DFT results

CHfNTi [R3m] was studied in DFT-PBE, where its cell length a equals 3.156 Å, its cell length c equals 15.41 Å, its density equals 9.458 g/cc, its mean nearest-neighbour distance equals 2.209 Å and its minimum distance between any two atoms equals 2.179 Å.
The point defect Se_N (site 1 of 4) in α-N4Si3 (site fraction 1/16) was studied in DFT-PBE, where its total spin magnetic moment of the cell equals 1 μB and its largest local spin magnetic moment μ_spin equals 0.181 μB.
Within DFT-PBEsol, B2Ir3Th [P6/mmm] is found to have an electronic DOS in a window of about ±0.4 eV centered on the Fermi energy of 0.368 states/eV per atom.
Within rigid-ion Morse (force field), MgO3Ti [C2/m] is found to have a compression modulus of 138 GPa. Experiment gives MgO3Ti (R-3) a bulk modulus of 161 GPa (single crystal, high-pressure single-crystal X-ray diffraction).